Within r2SCAN, monoclinic calcium manganese beryllium phosphide (CaMnBeP2) (P2_1/c) is found to have a computed band gap of 0.87 eV.

Within GW (G₀W₀@HSE06), monoclinic sodium bismuth tin oxide (Na7BiSn2O10) (C2) (start: HSE06) is found to have a computed band gap of 3.41 eV.

Sr2YBiSe5 (C2/m) (no spin) was studied in r2SCAN, where its computed band gap equals 2.43 eV.

monoclinic B2 N5 Nb12 (Cm) (spin-paired calculation) was studied in r2SCAN, where its computed band gap equals 0.00 eV.

Within HSE06, tetragonal silver zinc indium telluride (AgZn2InTe4) (I-4) is found to have a computed band gap of 1.34 eV.

Within HSE06, orthorhombic Al1 B3 Co1 H1 O8 (Fmm2) is found to have a computed band gap of 4.51 eV.

monoclinic lanthanum manganese iridium nitride (La2MnIrN4) (P2_1/m) was studied in r2SCAN, where its computed band gap equals 0.00 eV.

monoclinic zirconium selenide (Zr2Se5) (P2_1/m) was studied in r2SCAN+rVV10, where its computed band gap equals 0.88 eV.

monoclinic ordered Ga0.6Al0.4N (C2) was studied in r2SCAN, where its computed band gap equals 3.16 eV. As measured, Ga0.6Al0.4N (alloy, wurtzite, P63mc) has a band gap of 4.22 eV (film, 295 K, optical transmission).

Within HSE06, AgBiO2 (P21/m) is found to have a computed band gap of 2.21 eV.

monoclinic vanadium molybdenum oxide (V2MoO6) (P2_1/c) was studied in r2SCAN+U, where its computed band gap equals 0.11 eV.

Within r2SCAN+rVV10, monoclinic B1 In1 S3 (Cc) is found to have a computed band gap of 2.01 eV.

PbY2ZrO6 (R3) was studied in HSE06, where its computed band gap equals 4.42 eV.

γ-cesium lead iodide was studied in DD-r2SCANH with spin-orbit coupling, where its computed band gap equals 1.77 eV.

hexagonal zinc gallium titanium oxide (ZnGa2TiO6) (P6_3mc) was studied in r2SCAN, where its computed band gap equals 3.46 eV.

Within HSE06, Tl2CuFeGa2Te6 (P-4m2) is found to have a computed band gap of 0.57 eV.

Within HSE06, cubic ordered GaAs0.75P0.25 (P-43m) is found to have a computed band gap of 1.67 eV. In experiments on GaAs0.75P0.25 (alloy, F-43m), the band gap is 1.72 eV (film, photoluminescence).

Within HSE06, HgB3H2 (Fmmm) is found to have a computed band gap of 0.00 eV.

rhombohedral As1 B3 O6 (R3) was studied in HSE06, where its computed band gap equals 6.86 eV.

Within HSE06, chalcopyrite magnesium germanium phosphide is found to have a computed band gap of 2.07 eV. In the lab, MgGeP2 (sphalerite, F-43m) shows a band gap of 2.0 eV.

Within r2SCAN, Y2MnFeCo2Si4 (P-4m2) is found to have a computed band gap of 0.00 eV.

Within revTPSS, hexagonal intermetallic CaIn2 (P6_3/mmc) is found to have a computed band gap of 0.00 eV.

zinc-blende GaP (F-43m) was studied in HSE06, where its computed band gap equals 2.26 eV. When it is measured, the band gap is 2.26 eV (300 K).

CoSiO4 (I-4) was studied in HSE06, where its computed band gap equals 2.50 eV.